Formula & Space group & System & measured & Theory & Result \\
\hline
gallium(II) sulfide & - & 2D slab, two layers, turned 180°, S over a hollow & - & PBE+D3(BJ) & a-axis length 3.606 Å; mean distance to the closest neighbouring atom 2.356 Å; distance between the outermost atomic planes 12.37 Å; interlayer separation d (center to center) 7.707 Å \\
cadmium chloride & - & 2D slab, two layers, parallel, Cl over Cd & - & PBE+D3(BJ) & a-axis length 3.838 Å; mean distance to the closest neighbouring atom 2.649 Å; distance between the outermost atomic planes 8.812 Å; interlayer separation d (center to center) 5.902 Å \\
2H-CuScO2 & P63/mmc & - & a = 3.223, c = 11.413 Å & GGA-PBEsol & a-axis length 3.207 Å; unit-cell parameter c 11.32 Å; mass per unit volume 4.627 g/cc; mean distance to the closest neighbouring atom 1.890 Å; mean nearest-neighbour (NN) distance of scandium for a coordination number of 6 2.111 Å \\
YCl & - & sheet, two layers, turned 180°, Cl over Y & - & PBE+D3(BJ) & a-axis length 3.675 Å; mean distance to the closest neighbouring atom 2.759 Å; distance between the outermost atomic planes 15.72 Å; interlayer separation d (center to center) 9.366 Å \\
NbW2CrP2 & P4mm & - & - & GGA-PBE & a-axis length 3.182 Å; unit-cell parameter c 8.660 Å; mass per unit volume 10.88 g/cc; mean distance to the closest neighbouring atom 2.531 Å; mean nearest-neighbour (NN) distance of phosphorus for a coordination number of 14 2.836 Å \\